Computed values

Ca₃NBi (space group P6₃/mmc, no. 194), on the lattice of Ca3NSb by DFT (PBEsol) => computed minimum direct band gap 0.449 eV
Ba₂VS₂Se₂ (space group I4/mmm, no. 139) by r2SCAN meta-GGA => electronic density of states near the Fermi level (within about 0.2 eV) 0.420 states/eV per atom, spin polarization around the Fermi energy 93.04 %, max. atomic spin moment ms 1.270 Bohr magnetons
Sc₃CuGa₅ (space group P-62m, no. 189) by DFT-LDA => volume 16.2 Å^3/atom
Al₂GeTe (space group I-42d, no. 122) by r2SCAN meta-GGA => hole conductivity effective mass (directional harmonic mean) 0.233 m_e
SrRhF6 (space group R-3) by CHGNet 0.3.0 (machine-learned potential) (remark: without LO-TO splitting) => highest-frequency Γ mode without LO–TO splitting 524 1/cm
BaZrP₂ (space group R-3m, no. 166) by r²SCAN+SOC => electronic density of states near the Fermi level (within about 0.2 eV) 0.130 states/eV per atom
Mg3N2 (space group R-3c) by r2SCAN meta-GGA => cell length a 5.378 Å, length of lattice vector c 14.25 Å, ρ 2.817 g/cc, average nearest-neighbor distance ⟨dNN⟩ 2.086 Å, minimum first-shell coordination distance d_min of Mg 2.086 Å, d_max from Mg to its first coordination shell 2.196 Å [experiment: Mg3N2 (Mn2O3 type, Ia-3): density = 2.712 g/cm³]
InPbSb (space group P6₃mc, no. 186) by HSE06 hybrid DFT => G_Hill 15.25 GPa, VRH Young's modulus 37.18 GPa, elastic stiffness constant C11 45.06 GPa, elastic stiffness constant C12 20.60 GPa, elastic stiffness constant C13 13.65 GPa, elastic stiffness constant C33 24.90 GPa
Cu₂ZnICl₃ (space group Cm, no. 8) by r2SCAN meta-GGA => formation energy -0.81 eV per atom
TiCd₂ (space group P6/mmm, no. 191) by r2SCAN meta-GGA => volume 19.8 Å^3/atom
AlGaSe5 (space group I-4) by LDA+SOC => computed minimum direct band gap 1.649 eV
LiAgGa₂Se₄ (space group I-42m, no. 121) by BEEF-vdW (remark: doubtful) => hole conductivity effective mass (directional harmonic mean) 0.371 m_e
scrutinyite-type SnO₂, +5.4% shear strain between [010] and [100] by r2SCAN meta-GGA => min. optical phonon freq. at Γ (imag. as negative) 141.3 1/cm, relative permittivity εr (electronic contribution, averaged over directions) 4.227, directionally averaged long-wavelength refractive index 2.056 [experiment: unstrained SnO2 (P42/mnm): electronic permittivity = 4.1 (approximate value); unstrained SnO2 (tetragonal, P42/mnm): refractive index = 1.997 (293 K)]
Mg₂Y₃Hf (space group P4/mmm, no. 123) by MACE-MPA-0 (machine-learned potential) => min. optical phonon freq. at Γ (imag. as negative) 58.90 1/cm
V₃W₅ (space group P4/mmm, no. 123) by SCAN+rVV10 => electronic density of states near the Fermi level (within about 0.2 eV) 0.508 states/eV per atom
Li₂HfCl₆ (space group R-3, no. 148) by rVV10 => elastic stiffness constant C13 7.21 GPa, elastic stiffness constant C33 28.37 GPa, elastic stiffness constant C44 5.99 GPa, Poisson's ratio νH in the Hill approximation 0.269
ZrSe2Br2 (space group C2/m), -3.6% biaxial strain in the (001) plane, other dimensions held by r²SCAN+D3(BJ) => min. optical phonon freq. at Γ (imag. as negative) 64.32 1/cm
Ba₂Zn₂AsSbF₂ (space group P4mm, no. 99), -0.5% uniaxial strain along [100] by PET-MAD-S 1.6 (machine-learned potential) => min. optical phonon freq. at Γ (imag. as negative) 63.83 1/cm
CsLaSeTe (space group R3m, no. 160) by PET-OMAD-S (machine-learned potential) => formation energy -1.53 eV per atom
ZrTiMoPd (space group F-43m) by MS-PBEl => electronic density of states near the Fermi level (within about 0.2 eV) 0.443 states/eV per atom, avg. Fermi velocity vF 3.748 10⁵ m/s
CaLa₂O₄ (space group Fd-3m, no. 227) by DFT-LDA => computed minimum direct band gap 3.825 eV
NbRhPtZn (space group F222) by r²SCAN+D3(BJ)-ATM => electronic density of states near the Fermi level (within about 0.4 eV) 0.431 states/eV per atom
Cd₃BiBr₂Cl (space group Pm, no. 6) by PET-OMAD-S (machine-learned potential) => formation energy -0.55 eV per atom
PtNiCu2Al4 (space group Pmmm) by HSE06 hybrid DFT => computed bandgap energy 0.00 eV
Cs2AgTaSe4 (space group Fddd), +1% uniaxial strain along [010] by DFT (PBEsol) => computed bandgap energy 2.11 eV
GeSi₅ (space group I-4m2, no. 119) by r2SCAN meta-GGA => min. optical phonon freq. at Γ (imag. as negative) 124.2 1/cm, average κL at 300 K 69.69 W/(m K), κL perpendicular to c at 300 K 76.04 W/(m K), average lattice thermal conductivity of the isotopically pure crystal at 300 K 77.79 W/(m K)
Rh₂CuAl (space group Fm-3m, no. 225) by HSEsol (remark: without LO-TO splitting) => highest-frequency Γ mode without LO–TO splitting 313 1/cm
GaAl3N4 (space group P-43m), +1.5% biaxial strain in the (001) plane by DFT (PBEsol) => computed bandgap energy 3.12 eV [experiment: GaAl3N4 (alloy, P63mc): band gap = 5.2 eV (film, doped, 295 K, photoluminescence)]
KTlH2I4 (space group I422) by r2SCAN meta-GGA => ρ 4.555 g/cc, average nearest-neighbor distance ⟨dNN⟩ 2.351 Å, cell length a 8.057 Å, length of lattice vector c 8.458 Å, average distance from the I site to its first coordination shell 1.911 Å
BeAg₂I₂Br₂ (space group Fmm2, no. 42) by r2SCAN meta-GGA => electron effective mass 0.29 m_e
AlB2As3 (space group I-4m2), at 5 GPa by PET-OMat-S (machine-learned potential) => volume 16.2 Å^3/atom
Ba₂ZnCd₃O₆ (space group C2, no. 5) by WC (remark: doubtful: the cell and its end members may not have kept one structure) => BaZn₂O₃–BaCd₂O₃ mixing energy (Immm endmembers as reference) 15.17 meV per atom